Calculated properties

Q: What does r2SCAN+rVV10 give for orthorhombic cadmium beryllium telluride (Cd<sub>4</sub>BeTe<sub>5</sub>) [Imm2]?
A: The net spin moment is 0.00 μB/atom.

Task: estimate the DFT (r2SCAN) result for tetragonal barium lead fluoride (Ba<sub>3</sub>PbF<sub>8</sub>) [I4/mmm].
Answer: enthalpy of formation -3.78 eV per atom

Q: What does DFT (r2SCAN) give for orthorhombic V<sub>5</sub>P<sub>2</sub>N [Pbam]?
A: The G is 127 GPa and the Young modulus is 322 GPa.

Q: What does DFT (r2SCAN) give for tetragonal Hf<sub>4</sub>IrAg intermetallic [P4/mmm]?
A: The calculated density is 14.30 g cm⁻³, the E<sub>compound</sub> − E<sub>competing</sub> phases is 53 meV/atom, the cohesive energy per atom is 6.31 eV per atom and the N(E<sub>F</sub>) is 0.51 per eV per atom.

Q: What does HSE06 fit to orders, Monte Carlo give for triclinic iron titanium oxide (FeTiO<sub>3</sub>) [P-1] (transition: Néel)?
A: The T_N (HSE06, fit to magnetic configurations) is 38 K.
Measurements on FeTiO3 (ilmenite, R-3) find a Néel temperature of 55 K (approximate).

Task: estimate the DFT (r2SCAN) result for a (105) slab of tetragonal Fe<sub>5</sub>GaAl<sub>4</sub> intermetallic [P4/mmm].
Answer: work function 4.72 eV

Q: What does r2SCAN+rVV10 give for a (001) slab of monoclinic Pb<sub>2</sub>Ti<sub>4</sub>O<sub>9</sub>F<sub>2</sub> [C2/m]?
A: The ionization potential (IP) is 7.18 eV.

Q: What does DD-r2SCANH with spin-orbit coupling give for rhombohedral CdAlSbS [R3m]?
A: The computed electronic band gap is 1.09 eV.

Q: What does DFT (r2SCAN) give for orthorhombic hafnium tungsten silicide (HfWSi) [Pnma]?
A: The calculated density is 13.15 g cm⁻³, the E<sub>compound</sub> − E<sub>competing</sub> phases is -34 meV/atom, the cohesive energy per atom is 6.99 eV per atom and the N(E<sub>F</sub>) is 0.36 per eV per atom.

Task: estimate the hybrid DFT (HSE06) result for Bi6NpO12 [R-3] (remark: the magnetic order is undecided).
Answer: largest site-resolved magnetic moment 1.03 μB, magnetic polarization J 0.04 T and min(E<sub>non</sub>-FM) − E<sub>FM</sub> 0.0 meV per magnetic atom

Task: estimate the DFT (r2SCAN) result for orthorhombic potassium yttrium copper sulfide (KY<sub>2</sub>CuS<sub>4</sub>) [Cmcm].
Answer: enthalpy of formation -1.93 eV per atom

Q: What does DFT (r2SCAN) give for a (100) slab of tetragonal Ru<sub>4</sub>Ir<sub>5</sub> intermetallic [I4/mmm]?
A: The work function is 4.68 eV.

Q: What does DFT (r2SCAN) give for Ga4SnS7 [Pmn21]?
A: The volume per atom is 24.0 Å^3/atom.
Measurements on Ga4SnS7 (Pc) find a volume of 22.91 Å³/atom (293 K, diffraction).

Q: What does r2SCAN, at 300 K with vibrations give for cubic TiCoRuAl intermetallic [F-43m]?
A: The equilibrium volume at 300 K (r2SCAN + phonons) is 13.05 Å^3/atom.

Q: What does r2SCAN+rVV10 give for a (332) slab of cubic scandium carbide (Sc<sub>4</sub>C<sub>3</sub>) [I-43d] (remark: may be polar)?
A: The γ<sub>surf</sub> is 2.31 J/m².

Q: What does DFT (r2SCAN) give for a (10-11) slab of hexagonal thulium platinum boride (TmPt<sub>2</sub>B) [P6<sub>2</sub>22]?
A: The work function is 3.30 eV.